{"formula": "gallium sesquisulfide (Ga₂S₃)", "sg": "#4", "xc": "r2SCAN+rVV10", "effective hole mass m_h* along the direction of smallest mass [m₀]": 1.13, "effective hole mass m_h* along the direction of largest mass [m₀]": 45.79, "abs(E_v↑ − E_v↓) [eV]": 0.00, "separation ΔE between the top valence band and the next lower band at the hole band edge [eV]": 0.24}
{"formula": "Ni₃Ga₂Ge₃O₁₂", "sg": "#12", "xc": "HSE", "calculated electronic band gap [eV]": 3.17}
{"formula": "CdSnS₂", "sg": "#166", "xc": "r2SCAN+rVV10", "magnetization M [μ_B/atom]": 0.00}
{"formula": "ordered In₀.₂₅Ga₀.₇₅Te", "sg": "#156", "xc": "r2SCAN+rVV10", "formation energy from the elements [eV per atom]": -0.40}
{"formula": "NaCdP", "sg": "#62", "xc": "r²SCAN", "magnetization M [μ_B/atom]": 0.00}
{"formula": "Mn₄Al₁₁", "sg": "#2", "measured": "volume 14.45 Å³/atom (diffraction)", "xc": "r²SCAN", "cell volume per atom [Å^3/atom]": 14.2}
{"formula": "antifluorite dirubidium telluride", "xc": "r2SCAN+rVV10", "formation energy from the elements [eV per atom]": -1.19}
{"formula": "Ca₂GaAlO₅", "sg": "#62", "case": "(141) surface plane", "xc": "r²SCAN", "surface energy σ [J/m2]": 1.44}